{"compound": "Cu3ZnInSnO6", "space_group": "P6322", "method": "HSE", "total magnetic moment per atom [μB per atom]": 0.0}
{"compound": "Cu2Ni4Te3O12", "space_group": "#18", "method": "r2SCAN+U", "elastic shear modulus [GPa]": 42, "Young's modulus (Y) [GPa]": 109}
{"compound": "molybdenum trioxide", "space_group": "#60", "experiment": "MoO3 (orthorhombic alpha-MoO3, Pnma): smallest direct gap 3.2 eV (nanostructure, diffuse reflectance spectroscopy); MoO3 (orthorhombic, Pnma): density 4.69 g/cm³", "method": "HSEsol", "calculated minimum direct energy gap [eV]": 2.64, "ρ [g cm⁻³]": 4.44}
{"compound": "ZrSc2Te4", "space_group": "#11", "method": "GGA-PBEsol", "elastic shear modulus [GPa]": 32, "Young's modulus (Y) [GPa]": 79}